DFT results

MgOsSi in P4/nmm
functional: GGA-PBE
volumetric mass density: 7.88 g/cc
energy relative to competing phases: -16 meV atom⁻¹
cohesive energy per atom: 5.10 eV atom⁻¹
total density of states (TDOS) at E<sub>F</sub>: 0.33 per eV per atom

ScMo<sub>2</sub>B<sub>6</sub> in R-3m
functional: r²SCAN
ω<sub>log</sub> (r2SCAN): 41.2 meV
twice the first moment of the Eliashberg function α²F(ω) in r2SCAN: 827 meV²

AuI in P4<sub>2</sub>/ncm
functional: r2SCAN+D4
volume: 33 Å³ per atom
experiment: volume 32.48 Å³/atom (diffraction)

Cs<sub>2</sub>GeF<sub>6</sub> in Fm-3m
functional: r²SCAN
volume: 20 Å³ per atom
experiment: volume 20.18 Å³/atom (diffraction)

cubic Sr<sub>2</sub>Si
functional: r²SCAN
remark: without LO-TO splitting
highest-frequency Γ mode without LO–TO splitting: 186 cm⁻¹

Mg<sub>3</sub>In<sub>2</sub>O<sub>6</sub> in C2/m
functional: HSE06
formation energy: -2.2 eV atom⁻¹

K<sub>2</sub>LiP in Cmcm
functional: a thermal average over PBEsol's bands (fitted to HSE06's)
electron conductivity effective mass: 0.24 mₑ

LiAg<sub>2</sub>GaF<sub>6</sub> in Fm-3m
functional: r²SCAN
remark: without LO-TO splitting
highest-frequency Γ mode without LO–TO splitting: 571 cm⁻¹